Calculated properties

Crystal & Space group & System & Functional & Mean atomic volume [Å³/atom] & experimental value \\
\hline
ordered Sn0.375Ge0.375Si0.25 & Pmm2 & +2% uniaxial strain along [010] & PET-OMAD-S (machine-learned potential) & 26.4 & - \\
MgSbF5 & P21/c & +0.8% biaxial strain in the (010) plane & LDA & 13.2 & - \\
CdSn3O4 & P4mm & - & MACE-MPA-0+D3(BJ) (machine-learned potential) & 17.7 & - \\
BaZnF4 & Cmc21 & +1% uniaxial strain along [100] & r²SCAN & 14.8 & unstrained BaZnF4 (Cmc21): volume = 14.83 Å³/atom (150 K, diffraction) \\